Within r2SCAN, a neutral O vacancy defect in barium tetragermanate (BaGe₄O₉) (P321, trigonal) is found to have a change of the net moment by a vacancy of 0.00 μB.

AgCuAl2Se4 (I-4) was studied in r2SCAN, where its density equals 4.88 g/cm³, its energy above competing phases equals 11 meV/atom and its cohesive energy equals 3.75 eV/atom.

Experiment gives LiZnAs (F-43m) a band gap of 1.5 eV (direct). Within HSE06, lithium zinc arsenide (LiZnAs) (P4/nmm, tetragonal) is found to have a calculated band gap of 1.44 eV.

Experiment gives NiWO4 (P2/c) an optical gap of 3.0 eV (from a Tauc plot that assumes an indirect gap, at room temperature, by optical absorption, on a platelet of compacted powder). Experiment gives NiWO4 (P2/c) a smallest direct gap of 3.0 eV (nanostructure, UV-Vis-NIR absorbance). NiWO4 (P2/c) was studied in HSE06, where its calculated least direct gap equals 4.06 eV and its calculated band gap with spin-orbit coupling equals 3.93 eV.

Within r2SCAN, RuZn₆ (Fm3̄m, cubic) is found to have a net moment of 0.00 μB per atom.

Experimentally, Cr2O3 (R-3c) has a formation enthalpy of -1139.7 kJ/mol (298 K). Cr2O3 (R-3c) was studied in r2SCAN, where its energy of formation equals -2.44 eV per atom.

Sr₃SbBO₃ (P6₃/mmc, hexagonal) was studied in r2SCAN for the defects, against the other code's G0W0 band edges, where its p-type doping limit above G0W0's valence-band top equals 0.39 eV and its n-type doping limit below G0W0's conduction-band bottom equals 0.27 eV.

the ZrNi₂Si₂(1 0 3) surface (I4/mmm, tetragonal) was studied in PET-MAD, on structures that it relaxed and DFT didn't (remark: on (103), next to Ni, Si and Zr), where its energy of N2's fragments side by side by a learned potential, which relaxed the structures equals -1.06 eV.

When CaSb2O6 (P-31m) is measured, the band gap is 5.0 eV (powder, optical). Within HSE06, PbSb2O6-type CaSb2O6 (P-31m) is found to have a calculated band gap of 4.82 eV.

Within r2SCAN, the Zr₂AlN(101̄0) surface (P6₃/mmc, hexagonal) (remark: on (10−10), with the saddle 0.18 eV below the gas) is found to have a barrier to splitting gaseous H2 in r2SCAN of 0 eV.

Within r2SCAN+rVV10, ThCr2Si2-type BaCo₂As₂ is found to have a largest atomic moment of 1.07 μB, a magnetisation of 0.00 T, a size of the spin polarisation at Fermi level of 0.00 % and a lead of parallel spins over the best other order of -9 meV per magnetic atom.

Zr2BeAs (P21/m) was studied in r2SCAN, where its volume equals 17.0 Å³ per atom.